1. Al3AuCa3Ge2 (space group P-62m, No. 189): PET-OMat-S (machine-learned potential) c44 59.45 GPa, VRH Poisson's ratio 0.182, longitudinal sound speed in the polycrystalline material 5.194 km s⁻¹, polycrystalline transverse sound velocity 3.240 km s⁻¹, θD from elastic constants 384.7 K
2. Ba2PtSe (space group P4/mmm): PET-MAD-S 1.6 (machine-learned potential) c44 14.72 GPa, VRH Poisson's ratio 0.268, longitudinal sound speed in the polycrystalline material 3.246 km s⁻¹, polycrystalline transverse sound velocity 1.827 km s⁻¹, θD from elastic constants 185.8 K
3. Zn3Mg2S3Te2 (space group R3m, No. 160): PET-OMat-S (machine-learned potential) c44 13.93 GPa, VRH Poisson's ratio 0.332, longitudinal sound speed in the polycrystalline material 4.369 km s⁻¹, polycrystalline transverse sound velocity 2.191 km s⁻¹, θD from elastic constants 249.9 K
4. fcc Au: DFT (LDA) c44 37.66 GPa, VRH Poisson's ratio 0.439, longitudinal sound speed in the polycrystalline material 3.408 km s⁻¹, polycrystalline transverse sound velocity 1.127 km s⁻¹, θD from elastic constants 149.8 K [expt.: C44 42.4 GPa (fcc, single crystal, 300 K), Poisson's ratio 0.42 (hard drawn), longitudinal speed of sound 3.24 km/s (polycrystal, 295 K), transverse speed of sound 1200 m/s, or 1.2 km/s (293 K, hard-drawn), Debye temperature 165 K (fcc, 0 K, calorimetric)]
5. AlFe2La (space group R-3m, No. 166): hybrid DFT (HSE06) (remark: doubtful) c44 15.07 GPa, VRH Poisson's ratio 0.282, longitudinal sound speed in the polycrystalline material 4.288 km s⁻¹, polycrystalline transverse sound velocity 2.362 km s⁻¹, θD from elastic constants 284.2 K
6. AlGa2ZnCa (space group I-4m2, No. 119): PET-OMAD-S (machine-learned potential) c44 42.07 GPa, VRH Poisson's ratio 0.245, longitudinal sound speed in the polycrystalline material 4.808 km s⁻¹, polycrystalline transverse sound velocity 2.795 km s⁻¹, θD from elastic constants 347.2 K
7. RbCs2PF6 (space group Fm-3m, No. 225): SOGGA c44 7.12 GPa, VRH Poisson's ratio 0.344, longitudinal sound speed in the polycrystalline material 3.484 km s⁻¹, polycrystalline transverse sound velocity 1.697 km s⁻¹, θD from elastic constants 209.9 K
8. Y2PdTe (space group R3m): PET-OMat-S (machine-learned potential) c44 36.10 GPa, VRH Poisson's ratio 0.313, longitudinal sound speed in the polycrystalline material 3.935 km s⁻¹, polycrystalline transverse sound velocity 2.052 km s⁻¹, θD from elastic constants 226.2 K
9. ThK2I6 (space group P-31m, No. 162): PET-OMat-S+D3(BJ) (machine-learned potential) c44 2.71 GPa, VRH Poisson's ratio 0.316
10. ZnCd4Se2Te3 (space group R3m, No. 160): DFT-PBEsol c44 13.49 GPa, VRH Poisson's ratio 0.352, longitudinal sound speed in the polycrystalline material 3.368 km s⁻¹, polycrystalline transverse sound velocity 1.611 km s⁻¹, θD from elastic constants 172.6 K
11. GaAgI4 (space group I-4, No. 82): MACE-MPA-0 (machine-learned potential) c44 5.87 GPa, VRH Poisson's ratio 0.242, longitudinal sound speed in the polycrystalline material 1.549 km s⁻¹, polycrystalline transverse sound velocity 0.904 km s⁻¹, θD from elastic constants 83.85 K
12. NbSi2C3 (space group P6_3mc, No. 186): MACE-MPA-0 (machine-learned potential) c44 60.06 GPa, VRH Poisson's ratio 0.288, longitudinal sound speed in the polycrystalline material 7.661 km s⁻¹, polycrystalline transverse sound velocity 4.182 km s⁻¹, θD from elastic constants 609.2 K
13. Ga4NAs2Sb (space group I-4): DFT-PBEsol c44 54.83 GPa, VRH Poisson's ratio 0.271, empirically estimated Vickers hardness 6.458 GPa, longitudinal sound speed in the polycrystalline material 4.872 km s⁻¹, polycrystalline transverse sound velocity 2.733 km s⁻¹, θD from elastic constants 331.1 K
14. IrLaSiO (space group P4/nmm, No. 129): MACE-MPA-0 (machine-learned potential) c44 30.26 GPa, VRH Poisson's ratio 0.363, longitudinal sound speed in the polycrystalline material 4.765 km s⁻¹, polycrystalline transverse sound velocity 2.208 km s⁻¹, θD from elastic constants 288.6 K
15. V (space group Im-3m), started as R-3m: DFT (r2SCAN) c44 20.87 GPa, energy relative to the body-centred cubic (bcc) structure 1.17 meV per atom, VRH Poisson's ratio 0.417, longitudinal sound speed in the polycrystalline material 6.139 km s⁻¹, polycrystalline transverse sound velocity 2.311 km s⁻¹, θD from elastic constants 329.3 K [expt.: C44 42.6 GPa (single crystal), Poisson's ratio 0.36 (bcc), longitudinal speed of sound 5.93 km/s (polycrystal, 295 K, ultrasonic interferometry), transverse speed of sound 2.76 km/s (293 K), Debye temperature 383 K (A2)]
16. TlHCl (space group I4/mmm, No. 139): WC c44 -0.39 GPa
17. VMoC2 (space group P6_3/mmc, No. 194): PET-OMat-S (machine-learned potential) c44 185.7 GPa, VRH Poisson's ratio 0.242, longitudinal sound speed in the polycrystalline material 8.958 km s⁻¹, polycrystalline transverse sound velocity 5.229 km s⁻¹, θD from elastic constants 804.8 K
18. chalcopyrite CdSiAs2 (space group I-42d, No. 122): DFT (r2SCAN) c44 47.87 GPa, ω_max(Γ) of the simulation cell 386.1 1/cm, VRH Poisson's ratio 0.283, longitudinal sound speed in the polycrystalline material 4.790 km s⁻¹, polycrystalline transverse sound velocity 2.633 km s⁻¹, θD from elastic constants 303.1 K
19. Cd4RbP2Sb (space group R-3m, No. 166): DFT-PBEsol c44 15.54 GPa, VRH Poisson's ratio 0.289, longitudinal sound speed in the polycrystalline material 3.400 km s⁻¹, polycrystalline transverse sound velocity 1.853 km s⁻¹, θD from elastic constants 206.1 K
20. InZnCu (space group F-43m, No. 216): DFT-PBEsol c44 26.52 GPa, direction-averaged Drude plasma frequency 9.074 eV, ρ × λ (directional average) 7.862 10⁻¹⁶ Ω m², VRH Poisson's ratio 0.361, longitudinal sound speed in the polycrystalline material 3.905 km s⁻¹, polycrystalline transverse sound velocity 1.820 km s⁻¹
21. CsNaHgSe2 (space group I-4m2): PET-OMat-S (machine-learned potential) c44 6.01 GPa, VRH Poisson's ratio 0.279, longitudinal sound speed in the polycrystalline material 2.334 km s⁻¹, polycrystalline transverse sound velocity 1.292 km s⁻¹, θD from elastic constants 134.7 K
22. RuTaLiSi (space group F-43m, No. 216): DFT-PBEsol c44 138.7 GPa, VRH Poisson's ratio 0.289, longitudinal sound speed in the polycrystalline material 5.822 km s⁻¹, polycrystalline transverse sound velocity 3.171 km s⁻¹, θD from elastic constants 443.5 K
23. Ni2VSi2 (space group I4/mmm, No. 139): hybrid DFT (HSE06) c44 71.91 GPa, largest atomic spin magnetic moment 1.349 Bohr magnetons
24. CdNaPO4 (space group I-4, No. 82): MACE-MPA-0 (machine-learned potential) c44 18.28 GPa, VRH Poisson's ratio 0.346, longitudinal sound speed in the polycrystalline material 4.520 km s⁻¹, polycrystalline transverse sound velocity 2.192 km s⁻¹, θD from elastic constants 290.5 K